First-principles data

Within DFT-HSE06, tetragonal NbNi₂Zn₃ (P4/mmm) is found to have a theoretical band gap of 0.0 eV.
CoNi3Pd2 (P3m1) was studied in HSEsol, where its theoretical band gap equals 0.0 eV.
tetragonal indium monoxide (I4/mmm) ((001) biaxial strain, ε_∥ = +2%, ε_⊥ = 0) was studied in LDA (VWN) (remark: doubtful: the gap is so narrow that the bands may be crossed or inverted), where its theoretical band gap equals 0.1 eV.
Within LAK, tetragonal Ti₄C (I4₁/amd) is found to have a theoretical band gap of 0.0 eV.
Within DFT (LDA), trigonal LiGeP (P3m1) is found to have a theoretical band gap of 0.3 eV.
Within DFT-HSE06, tetragonal CsBe₄P₃ (P4/mmm) (pressure: 4 GPa) is found to have a theoretical band gap of 1.3 eV.
Within DFT-r2SCAN, tetragonal ScGaAl₂N₄ (P4mm) is found to have a theoretical band gap of 1.2 eV.
Within DFT (LDA), wurtzite cadmium telluride (uniaxially strained by -0.5% along [0001]) is found to have a theoretical band gap of 0.7 eV. Experimentally, CdTe (P63mc) has a band gap of 1.47 eV (film, UV-Vis absorption).